{"compound": "Cs2LuF5", "space_group": "#38", "method": "r2SCAN", "electronic permittivity": 2.30, "lowest optical vibration at Γ [cm⁻¹]": 40, "highest vibration at Γ, with the longitudinal shift [cm⁻¹]": 447}
{"compound": "YZnSi", "space_group": "#187", "method": "r2SCAN+rVV10", "formation energy [eV/atom]": -0.73}
{"compound": "Tm2NiAs2", "space_group": "#194", "method": "r2SCAN", "remark": "4f levels left out", "theoretical band gap [eV]": 0.00}
{"compound": "SrMgSn", "space_group": "#62", "method": "r2SCAN+rVV10", "theoretical band gap [eV]": 0.00}
{"compound": "CsClF", "space_group": "#139", "method": "r2SCAN+rVV10", "formation energy [eV/atom]": -2.08}
{"compound": "SrCaIBr3", "space_group": "#4", "method": "HSE06", "theoretical band gap [eV]": 4.97}
{"compound": "Li2GeO3", "space_group": "Cmc21", "method": "HSE06", "volume [Å³/atom]": 10.6, "observed": "volume = 10.66 Å³/atom (diffraction)"}
{"compound": "Nb2O3Br3", "space_group": "#5", "method": "HSE06", "theoretical least direct gap [eV]": 1.70}
{"compound": "Zn3ScAlO6", "space_group": "#160", "method": "HSE06", "theoretical least direct gap [eV]": 3.90}
{"compound": "strontium disulfide", "space_group": "#127", "method": "r2SCAN, fully quasi-harmonic", "mean linear thermal expansion at 300 K in the full quasi-harmonic approximation by r2SCAN [10⁻⁶/K]": 16.4}
{"compound": "CsCu2I3", "space_group": "#63", "method": "r2SCAN", "electron effective mass [m_e]": 0.30}
{"compound": "potassium tetratungstate", "space_group": "#168", "method": "r2SCAN", "static dielectric constant": 29.4}